Simulation summary

With DFT (PBEsol), we obtain for the (010) surface of RaS2 (C2/c) (9.6 Å film) a mean nearest-neighbour distance of 2.448 Å, a height difference between the highest and lowest nuclei in the film of 7.413 Å and a shortest interatomic contact of 2.081 Å.
With DFT (PBEsol), we obtain for rhombohedral KTaO3 (R-3) a computed direct band gap of 4.702 eV. As measured, KTaO3 (Pm-3m) has a smallest direct gap of 4.35 eV (single crystal, spectroscopic ellipsometry).
Calculations on a (001)-cut slab of Y6Ru5Ag (slab thickness ca. 7 Å, Miller indices {110} in the underlying cubic lattice, Os substitution at the outermost Ru positions) with hybrid DFT (HSE06) yield a computed E_g of 0.00 eV.
With DFT (r2SCAN), we obtain for the (0001) face of rhombohedral Nb2V3Mo2 (R-3m) (6.2 Å slab) a magnetic moment per atom of 0.81 Bohr magnetons per atom.